{"formula": "bcc Tl", "xc": "DFT-PBEsol", "a-axis length [Å]": 3.853, "calculated density [g/cc]": 11.87, "average distance from each atom to its closest neighbor [Å]": 3.336, "experiment": "a = 3.882 Å (β, cI2), density = 11.54 g/cm³ (β)"}
{"formula": "hexagonal ReB2", "sg": "P63/mmc", "case": "at 4 GPa", "xc": "DFT-PBEsol", "a-axis length [Å]": 2.880, "unit-cell parameter c [Å]": 7.429, "calculated density [g/cc]": 12.94, "average distance from each atom to its closest neighbor [Å]": 1.945, "shortest Re–X distance (X in the first shell) [Å]": 2.216, "maximum distance from Re to its first-shell neighbors [Å]": 2.239, "experiment": "ReB2 (P63/mmc) at ambient pressure: density = 12.7 g/cm³; ReB2 (hexagonal ReB2, P63/mmc) at ambient pressure: a = 2.899 Å (synchrotron powder XRD)"}
{"formula": "trigonal Mg3Sb2", "xc": "DFT-r2SCAN", "a-axis length [Å]": 4.568, "unit-cell parameter c [Å]": 7.241, "calculated density [g/cc]": 4.016, "average distance from each atom to its closest neighbor [Å]": 2.879, "shortest Sb–X distance (X in the first shell) [Å]": 2.821, "maximum distance from Sb to its first-shell neighbors [Å]": 3.113, "experiment": "a = 4.568, c = 7.229 Å (α), density = 4.088 g/cm³ (298 K)"}
{"formula": "half-Heusler ScAuSn", "sg": "F-43m, No. 216", "case": "at 1.5 GPa", "xc": "DFT-PBEsol", "a-axis length [Å]": 6.390, "calculated density [g/cc]": 9.181, "average distance from each atom to its closest neighbor [Å]": 2.767, "shortest Au–X distance (X in the first shell) [Å]": 2.767, "maximum distance from Au to its first-shell neighbors [Å]": 2.767, "relative volume change [%]": -1.399, "experiment": "ScAuSn (F-43m) at ambient pressure: a = 6.419 Å (X-ray diffraction)"}